First-principles data

[HSE12s] monoclinic Ti2HgBr4 (C2/m, #12): calculated smallest direct gap = 0.563 eV
[AM05] tetragonal Pb4MgS3Se2 (I4mm, #107), [100], [001] shear strain component = +4.5% (remark: doubtful: the cells may differ in a second way, such as a distortion that only some of them made, so their differences needn't come from the stated change): calculated smallest direct gap = 0.733 eV
[HSE] rock-salt cadmium(II) oxide, biaxially strained by +2% in the (110) plane (remark: doubtful): calculated smallest direct gap = 2.031 eV; vs lab value: unstrained CdO (Fm-3m): smallest direct gap 2.28 eV
[r²SCAN] tetragonal Rb2SnClBr5 (I4mm, #107): calculated smallest direct gap = 1.794 eV
[r²SCAN] orthorhombic Li12As2BiP (Imm2, #44), uniaxial strain ε = -3.6% along [010]: calculated smallest direct gap = 1.767 eV
[GW (G₀W₀@HSE06)] rhombohedral nitrogen (R-3c, #167), under an applied pressure of 0.5 GPa (remark: doubtful: the pseudopotential, basis or grid may have caused an error): calculated smallest direct gap = 13.65 eV; vs lab value: N2 (Pa-3): optical gap 8.5 eV (film, 6 K, VUV absorption)
[HSE] rhombohedral In3Ga4P4As3 (R3m, #160), biaxially strained by -4.5% in the (0001) plane: calculated smallest direct gap = 0.928 eV, energy relative to the unstrained cell = 44.12 meV/atom, mean in-plane stress, positive in tension = -7.476 GPa
[r²SCAN] monoclinic Sr2Bi2O2Se3 (C2/m, #12): calculated smallest direct gap = 1.551 eV
[HSE] MgCdO2 (P4/mmm): calculated smallest direct gap = 3.586 eV
[mBJ] trigonal AgGaP2Se6 (P-31c, #163), (0001) biaxial strain, ε∥ = +1%, ε⊥ = 0: calculated smallest direct gap = 1.392 eV; vs lab value: unstrained AgGaP2Se6 (α, orthorhombic, Pbca): band gap 2.6 eV
[HSE03] monoclinic LaScH2I4 (C2/m, #12): calculated smallest direct gap = 3.095 eV, hole mass (harmonic mean over directions) = 1.378 m_e
[vdW-DF-C09] Ba2GaVO6 (Fm-3m), on the lattice of Ba2GaNbO6: calculated smallest direct gap = 1.528 eV
[B3PW91] orthorhombic Al4PAs3 (Amm2, #38): calculated smallest direct gap = 2.685 eV
[HSE06+D3] monoclinic C8H4N2Se2 (P21/c, #14): calculated smallest direct gap = 3.722 eV, hole mass (harmonic mean over directions) = 3.076 m_e
[HSE] Mg2Cd2S3Se (Cmm2): calculated smallest direct gap = 2.865 eV, hole mass (harmonic mean over directions) = 0.523 m_e
[HSE] trigonal Rb3Cs3Cd6AsP5 (P31m, #157), uniaxial strain ε = -0.75% along [1-100]: calculated smallest direct gap = 0.835 eV, energy relative to the unstrained cell = 0.500 meV/atom, uniaxial stress, positive in tension = -0.543 GPa
[HSE06+D3(BJ)] triclinic C18H4Cl4N4S4 (P-1, #2): calculated smallest direct gap = 1.994 eV
[GW (G₀W₀@PBEsol)] rhombohedral trimethylamine borane (R3m, #160), under an applied pressure of 3 GPa: calculated smallest direct gap = 9.718 eV
[MS2] monoclinic calcium tellurite (P21/c, #14): calculated smallest direct gap = 3.882 eV
[evGW@r2SCAN] monoclinic Y6ScAlN8 (P2/m, #10): calculated smallest direct gap = 0.886 eV, median energy of the optical transitions = 5.580 eV
[rev-vdW-DF2] monoclinic Bi4Te4SeS (P2/m, #10), uniaxial strain ε = -0.75% along [010]: calculated smallest direct gap = 0.174 eV
[BEEF-vdW] InGa3B4Se8 (P3m1) (remark: doubtful: the gap is so narrow that the bands may be crossed or inverted): calculated smallest direct gap = 0.130 eV
[GGA-PBEsol] tetragonal lead tetroxide (P42/mbc, #135), biaxially strained by +2% in the (100) plane: calculated smallest direct gap = 1.169 eV
[GW (G₀W₀@PBEsol)] rhombohedral HgMgTe2 (R3m, #160): calculated smallest direct gap = 0.750 eV